C1 Pb1 Si1 Sn1 [P3m1] by HSE06 → D(E) averaged from about 0.2 eV below to about 0.2 eV above E<sub>F</sub> 0.259 states/eV per atom, mean Fermi velocity ⟨v<sub>F</sub>⟩ 8.966 10⁵ m/s
Ca2ZrPbO6 [R3] by r2SCAN → average ε<sub>∞</sub> 4.541, directionally averaged long-wavelength refractive index 2.131, linear birefringence (e-ray index minus o-ray index) -0.034
F6 Fr1 Rh1 [R-3] by r2SCAN → E<sub>f</sub> -2.07 eV/atom
CaPdO3 [C2/m] by PBEsol (remark: without LO-TO splitting) → ω<sub>max</sub>(Γ) 629 1/cm
In2 N4 Sc1 Y1 [I-4m2] by SevenNet-l3i5 (machine-learned potential) → lowest zone-centre optic mode frequency (negative when imaginary) 130.6 1/cm
ordered In<sub>0.5</sub>Al<sub>0.5</sub>N [R-3m] by PBEsol → calculated smallest valence-to-conduction band gap at the same k-point 2.261 eV [expt.: In0.5Al0.5N (alloy, wurtzite, P63mc): optical gap 2.56 eV (film, sputtered on sapphire, degenerate n-type 10^20-10^21 cm-3, Burstein-Moss shifted)]
Pd5ZnSe [P4/mmm] by PET-MAD-S 1.6 (machine-learned potential) → E<sub>f</sub> -0.34 eV/atom
Cr1 F6 [R-3], under an applied pressure of 2 GPa by LDA (remark: without LO-TO splitting) → ω<sub>max</sub>(Γ) 715 1/cm
TiWS2Te2 [P-6m2], +1% uniaxial strain along [11-20] by r²SCAN+rVV10 → unit-cell parameter a 3.439 angstrom, unit-cell edge length c 13.06 angstrom, density ρ 6.796 g cm⁻³, average distance from each atom to its closest neighbor 2.591 angstrom, smallest first-neighbour distance of tellurium 2.708 angstrom, first-shell Te bond distance (max.) 2.715 angstrom
LaCdSi [I41md] by PBEsol (remark: without LO-TO splitting) → ω<sub>max</sub>(Γ) 314 1/cm
Ga2BP3 [P3m1], -2.4% uniaxial strain along [0001] by PBEsol → cell volume per atom 16.9 A^3/atom
AgNi5 [Pmmm] by WC → magnetic moment per atom 0.49 μB per atom
wolframite-type MgMoO4 [P2/c] by PET-OMat-S (machine-learned potential) → cell volume per atom 11.2 A^3/atom [expt.: MgMoO4 (C2/m): volume 13.23 Å³/atom (293 K, diffraction)]
Cs2 F6 Pb1 [P-3m1] by r2SCAN → static k value 6.8
CrAl [Cmcm] by r2SCAN → magnetic moment per atom 0.53 μB per atom
Al2 Mg1 Pt2 Y1 [P-3m1] by rev-vdW-DF2 → D(E) averaged from about 0.2 eV below to about 0.2 eV above E<sub>F</sub> 0.478 states/eV per atom
Au2 Ni1 Sn2 [P-6m2] by PET-OMat-S (machine-learned potential) → cell volume per atom 19.7 A^3/atom
CsYIn2I4Br2 [P1] by GW (G0W0 from r²SCAN) → calculated smallest valence-to-conduction band gap at the same k-point 4.044 eV
Nb3Hg [Pm-3n] by SevenNet-0 (machine-learned potential) → bulk elastic modulus 178 GPa
Na5HBr3F [Cm] by PBEsol+D3(BJ) → cell volume per atom 20.2 A^3/atom
Mo1 P4 Ta2 Zr1 [P3m1] by vdW-DF3-opt1 → D(E) averaged from about 0.2 eV below to about 0.2 eV above E<sub>F</sub> 0.314 states/eV per atom
β-cristobalite SiO<sub>2</sub> [I-42d] by DD-r²SCANH → calculated E<sub>gap</sub> 10.58 eV [expt.: SiO2 (phase not stated): band gap 9.0 eV (indirect)]
Cs2 K1 Rb1 Te2 [P-4m2] by r²SCAN+D3(BJ)-ATM → max. Γ phonon freq. (computed cell) 93.85 1/cm, alloy formation enthalpy from the F-43m parent compounds CsRbTe and CsKTe 0.371 meV atom⁻¹
As2 B1 Ga1 [P-4m2] by PBEsol → lowest zone-centre optic mode frequency (negative when imaginary) 107.8 1/cm, κ<sub>l</sub>,avg (300 K) 52.32 W/m·K, lattice thermal conductivity perpendicular to the c axis at 300 K 56.19 W/m·K, average κ<sub>L</sub> at 300 K (isotopically pure) 55.14 W/m·K
HfScRh2Cu2Si4 [C222] by r²SCAN+SOC → D(E) averaged from about 0.4 eV below to about 0.4 eV above E<sub>F</sub> 0.499 states/eV per atom
Hf1 Pd1 Zn2 [F-43m] by TM → calculated E<sub>gap</sub> 0.00 eV
TiNbMo3Al [Amm2] by HSE12s → calculated E<sub>gap</sub> 0.00 eV
1T-PtS2 [P-3m1], +3.38% shear strain between [1-100] and [0001] by MACE-MPA-0+D3(BJ) (machine-learned potential) → lowest zone-centre optic mode frequency (negative when imaginary) 275.9 1/cm
Mo1 N6 W5 [P-62m] by BEEF-vdW → cell volume per atom 10.4 A^3/atom
Mg3 Se2 Te1 [Imm2] by HSE06 → average electron effective mass 0.20 m₀
Lu2ZrIn [P4/mmm] by HSE06 → D(E) averaged from about 0.2 eV below to about 0.2 eV above E<sub>F</sub> 0.694 states/eV per atom, mean Fermi velocity ⟨v<sub>F</sub>⟩ 4.544 10⁵ m/s, arithmetic mean of the Voigt and Reuss shear moduli 42.98 GPa, Hill-averaged Young's modulus 106.5 GPa, C<sub>11</sub> 124.6 GPa, C<sub>12</sub> 20.54 GPa
Al1 B8 Mg3 [P6/mmm] by LDA → D(E) averaged from about 0.4 eV below to about 0.4 eV above E<sub>F</sub> 0.192 states/eV per atom